Calculated properties

In experiments on Cu2MnGeS4 (Pmn21), the optical gap is 2.21 eV (from a fit that takes the gap as direct, at an unstated temperature, by diffuse reflectance, on a powder), the band gap is 1.9 eV and the density is 4.0999 g/cm³ (orthorhombic, X-ray density).
Task: estimate the HSE06 result for wurtzstannite Cu$_2$MnGeS$_4$.
Answer: theoretical smallest direct band-gap energy E$_g$,dir 2.14 eV, theoretical fundamental gap including spin–orbit effects 2.13 eV, theoretical density 4.07 g/cm³ and formation energy with respect to competing phases -16 meV per atom

Q: What does HSE06 give for PbMg$_2$F$_6$ (P$\bar{3}$1m)?
A: The theoretical smallest direct band-gap energy E$_g$,dir is 6.80 eV and the theoretical fundamental gap including spin–orbit effects is 6.13 eV.